Task: estimate the DFT (LDA) result for ordered InP0.5Sb0.5 (#12).
Answer: speed of sound (shear waves, polycrystal) 1.941 km/s and Debye temperature from elastic wave velocities 226.8 K

Q: What does MACE-MPA-0 (machine-learned potential) give for Ni2CuPt6Co3 (#12)?
A: The speed of sound (shear waves, polycrystal) is 2.414 km/s and the Debye temperature from elastic wave velocities is 335.9 K.

Task: estimate the DFT-PBEsol result for Zn3PbTeSSe2 (#8).
Answer: speed of sound (shear waves, polycrystal) 1.727 km/s and Debye temperature from elastic wave velocities 197.0 K

Q: What does PET-OMat-S (machine-learned potential) give for Ni2CuAg5 (P2/m)?
A: The speed of sound (shear waves, polycrystal) is 1.877 km/s and the Debye temperature from elastic wave velocities is 253.5 K.

Task: estimate the MACE-MPA-0 (machine-learned potential) result for MoWPt8 (P4/m).
Answer: speed of sound (shear waves, polycrystal) 2.324 km/s and Debye temperature from elastic wave velocities 311.4 K

Q: What does HISS give for Ag2CaP (#8)?
A: The speed of sound (shear waves, polycrystal) is 1.517 km/s and the Debye temperature from elastic wave velocities is 180.2 K.

Task: estimate the PET-OMat-S (machine-learned potential) result for ordered Sc2HfAl0.5In0.5C (#139).
Answer: speed of sound (shear waves, polycrystal) 3.804 km/s and Debye temperature from elastic wave velocities 473.1 K

Q: What does PET-MAD-S 1.6 (machine-learned potential) give for ordered CdAs1.5P0.5 (#5)?
A: The speed of sound (shear waves, polycrystal) is 2.020 km/s and the Debye temperature from elastic wave velocities is 229.7 K.

Task: estimate the DFT-PBEsol result for ordered IrBiSe0.5S0.5 (#4).
Answer: speed of sound (shear waves, polycrystal) 2.445 km/s and Debye temperature from elastic wave velocities 298.3 K

In the lab, TiMgO3 (R-3) shows a Debye temperature of 687 K (from elastic constants, from the density and sound velocities measured by Liebermann). In the lab, TiMgO3 (ilmenite structure, R-3) shows a transverse speed of sound of 4.49 km/s (polycrystal).
Task: estimate the DFT-r2SCAN result for TiMgO3 (#12).
Answer: speed of sound (shear waves, polycrystal) 4.206 km/s and Debye temperature from elastic wave velocities 619.5 K

Task: estimate the PET-OMat-S (machine-learned potential) result for Co3IrNi (Cm).
Answer: speed of sound (shear waves, polycrystal) 2.852 km/s and Debye temperature from elastic wave velocities 413.9 K

Q: What does PET-OMat-S (machine-learned potential) give for ordered Na1.75Li0.25Te (#215)?
A: The speed of sound (shear waves, polycrystal) is 1.845 km/s and the Debye temperature from elastic wave velocities is 193.2 K.

Task: estimate the DFT-PBEsol result for Ca3SeC3 (Cmmm).
Answer: speed of sound (shear waves, polycrystal) 3.070 km/s and Debye temperature from elastic wave velocities 373.0 K

Task: estimate the DFT-PBEsol result for Cu2NaPSeS3 (#8).
Answer: speed of sound (shear waves, polycrystal) 2.271 km/s and Debye temperature from elastic wave velocities 284.0 K

Q: What does DFT-PBEsol give for TaCo3Zn2 (P4/mmm)?
A: The speed of sound (shear waves, polycrystal) is 2.666 km/s and the Debye temperature from elastic wave velocities is 386.4 K.

Task: estimate the MACE-MPA-0 (machine-learned potential) result for Sr2TlInBr5Cl (P1).
Answer: speed of sound (shear waves, polycrystal) 1.181 km/s and Debye temperature from elastic wave velocities 116.0 K

Task: estimate the DFT (LDA) result for ordered CaSe0.25Te0.75 (#65).
Answer: speed of sound (shear waves, polycrystal) 2.572 km/s and Debye temperature from elastic wave velocities 277.9 K

Task: estimate the DFT-PBEsol result for CrSc2N3 (#139) (remark: not the ground state).
Answer: speed of sound (shear waves, polycrystal) 5.797 km/s and Debye temperature from elastic wave velocities 876.5 K

Q: What does DFT-PBEsol give for ordered Al0.5Ga0.5PTe3Se (#1)?
A: The speed of sound (shear waves, polycrystal) is 1.569 km/s and the Debye temperature from elastic wave velocities is 167.9 K.

Q: What does PET-OMat-S (machine-learned potential) give for MoW3O12 (P1)?
A: The speed of sound (shear waves, polycrystal) is 3.050 km/s and the Debye temperature from elastic wave velocities is 407.4 K.

Task: estimate the PET-MAD-S 1.6 (machine-learned potential) result for ordered ZnSe0.5S0.25Te0.25 (#8).
Answer: speed of sound (shear waves, polycrystal) 2.340 km/s and Debye temperature from elastic wave velocities 272.1 K

Task: estimate the DFT-PBEsol result for Zn3CuTe4 (#215).
Answer: speed of sound (shear waves, polycrystal) 1.670 km/s and Debye temperature from elastic wave velocities 186.9 K

Q: What does PET-OMat-S (machine-learned potential) give for ordered CaSn2Se2.5S0.5 (#65)?
A: The speed of sound (shear waves, polycrystal) is 2.239 km/s and the Debye temperature from elastic wave velocities is 247.1 K.

Q: What does DFT-r2SCAN give for Ag4Mg2EuSr5 (#139)?
A: The speed of sound (shear waves, polycrystal) is 1.650 km/s and the Debye temperature from elastic wave velocities is 173.7 K.

Q: What does DFT-r2SCAN give for GaCdLiTe3 (#8)?
A: The speed of sound (shear waves, polycrystal) is 1.663 km/s and the Debye temperature from elastic wave velocities is 175.0 K.

Task: estimate the PET-MAD-S 1.6 (machine-learned potential) result for Ag2ScYS4 (#35).
Answer: speed of sound (shear waves, polycrystal) 2.719 km/s and Debye temperature from elastic wave velocities 329.2 K

Task: estimate the DFT-r2SCAN result for YSc2N3 (#71).
Answer: speed of sound (shear waves, polycrystal) 5.490 km/s and Debye temperature from elastic wave velocities 776.0 K

Task: estimate the MACE-MPA-0 (machine-learned potential) result for Cd4Zn2SeS3Te2 (C2).
Answer: speed of sound (shear waves, polycrystal) 1.794 km/s and Debye temperature from elastic wave velocities 197.6 K

Q: What does DFT-PBEsol give for CuCoW (#44)?
A: The speed of sound (shear waves, polycrystal) is 2.694 km/s and the Debye temperature from elastic wave velocities is 390.3 K.

Task: estimate the DFT-PBEsol result for Al2CuCo (#44).
Answer: speed of sound (shear waves, polycrystal) 2.904 km/s and Debye temperature from elastic wave velocities 423.2 K

Q: What does DFT-PBEsol give for B5P2AsSb2 (#5)?
A: The speed of sound (shear waves, polycrystal) is 4.854 km/s and the Debye temperature from elastic wave velocities is 656.4 K.

Task: estimate the DFT-r2SCAN result for YGaSi2O7 (C2).
Answer: speed of sound (shear waves, polycrystal) 4.043 km/s and Debye temperature from elastic wave velocities 598.6 K